{"formula": "Mg6RhPt5", "sg": "Cmmm", "case": "-3% uniaxial strain along [010]", "xc": "BEEF-vdW", "V/N [Å³/atom]": 16.0}
{"formula": "ordered Mg0.2Zn0.8S0.2Se0.8", "sg": "R3m", "xc": "MACE-MPA-0 (machine-learned potential)", "V/N [Å³/atom]": 23.7}
{"formula": "1T-HfS2", "sg": "P-3m1", "case": "-1% uniaxial strain along [0001]", "xc": "HSE06+D3", "V/N [Å³/atom]": 22.5}
{"formula": "aluminum bismuth sulfide AlBiS2", "sg": "P2/c", "xc": "OFR2", "V/N [Å³/atom]": 21.6}
{"formula": "C4OS5", "sg": "Pc", "case": "at 8 GPa", "xc": "r2SCAN+D4", "V/N [Å³/atom]": 13.9, "measured": "C4OS5 (Pc) at ambient pressure: volume = 18.66 Å³/atom (294 K, diffraction)"}
{"formula": "W-Nb compound WNb", "sg": "Cmme", "xc": "PBEsol", "V/N [Å³/atom]": 16.5}
{"formula": "palladium aluminum fluoride PdAl2F8", "sg": "C2/m", "xc": "rev-vdW-DF2", "remark": "doubtful", "V/N [Å³/atom]": 14.3}
{"formula": "Zn3Sn3Se4Te2", "sg": "P3m1", "xc": "PET-OMAD-S (machine-learned potential)", "V/N [Å³/atom]": 30.6}
{"formula": "vanadium chromium boride VCrB8", "sg": "Pmn21", "case": "P = 8 GPa", "xc": "r2SCAN", "V/N [Å³/atom]": 7.3}
{"formula": "magnesium neodymium nickel phosphide MgNdNi2P2", "sg": "P-3m1", "xc": "HSE12s", "V/N [Å³/atom]": 15.7}
{"formula": "La-Pd-Cu-Ga compound La2Pd3CuGa4", "sg": "P-4m2", "case": "uniaxial [100] strain of -0.8%", "xc": "r2SCAN", "V/N [Å³/atom]": 19.3}
{"formula": "lead tin cadmium telluride Pb3Sn2CdTe6", "sg": "C2/m", "xc": "r2SCAN", "V/N [Å³/atom]": 32.9}